Simulation summary

According to DFT (r2SCAN), AuCsCl6 (R-3) has a lowest zone-center optical phonon frequency (negative if imaginary) of 42.27 cm⁻¹, an average high-frequency dielectric constant of 3.950 and an orientationally averaged refractive index in the long-wavelength limit of 1.987.
According to DFT (r2SCAN), MgTiIrGa (F-43m) (on the lattice of MgTiIrAl) has a theoretical E_g (direct) of 1.363 eV.
At the TPSS level, BeGeN2 (I-42d) shows a m_h* (harmonic average over directions) of 0.515 m0.
At the PET-OMAD-S (machine-learned potential) level, GaTi2Sb3 (P-4m2) shows a heat of formation of -0.4 eV/atom.
According to DFT (PBEsol), PtZnSi (P4/nmm) has a bulk elastic modulus of 140 GPa.
According to HISS, ZnRuZrHf (I4/mmm) has an elastic tensor component C44 of 96.39 GPa, a Poisson's ratio (Hill) of 0.254, a longitudinal wave velocity of the polycrystalline aggregate of 5.259 km s⁻¹, a shear sound speed (polycrystalline) of 3.018 km s⁻¹ and an elastic Debye temperature θ_D of 384.1 K.
According to DFT (r2SCAN), BiInS3 (P21/m) has an atomic volume of 26 Å^3/atom.
At the vdW-DF-cx level, B3PAsSb (P3m1) (pressurized to 8 GPa) shows a theoretical band gap E_g of 0.4 eV.
At the DFT (r2SCAN) level, AuBaGe3 (I4mm) shows a lowest zone-center optical phonon frequency (negative if imaginary) of 78.68 cm⁻¹.
At the PET-OMAD-S (machine-learned potential) level, hafnium monosilicide (Cmcm) shows an atomic volume of 17 Å^3/atom. In the lab, HfSi (Pnma) shows a volume of 16.97 Å³/atom (diffraction).
According to GW (G0W0 from r2SCAN), Sn4GeS4Se6 (P3m1) has a theoretical band gap E_g of 0.8 eV.
At the PET-OMat-S (machine-learned potential) level, Cs6OTe2 (P-3m1) (remark: without LO-TO splitting) shows a highest-frequency Γ mode without LO–TO splitting of 199 cm⁻¹.
According to DFT (PBEsol), ordered Hf0.5Ti0.5Ge0.5Si1.5 (C2) has a bulk elastic modulus of 142 GPa.
According to DFT-LDA, PdRb2SSe (Imm2) (remark: doubtful) has a m_h* (harmonic average over directions) of 1.258 m0.
According to DFT (r2SCAN), AgGaCl3Br (P1) has a lowest zone-center optical phonon frequency (negative if imaginary) of 26.69 cm⁻¹.
According to DFT (r2SCAN), InCdTlI2Br4 (C2) has an atomic volume of 37 Å^3/atom.